Simulation summary

According to r²SCAN+rVV10, GaY5Te4 (space group No. 15) has a volume per atom of 28.6 A^3/atom. At the r²SCAN+D4 level, Bi6NbO8Cl7 (space group P21/m) shows a volume per atom of 18.8 A^3/atom. According to r2SCAN, Pt8Ni13Si2B6 (space group No. 225) has a volume per atom of 11.1 A^3/atom. At the r2SCAN level, rubidium niobate (space group No. 160) shows a volume per atom of 13.7 A^3/atom. When RbNbO3 (P-1) is measured, the volume is 17.24 Å³/atom (diffraction).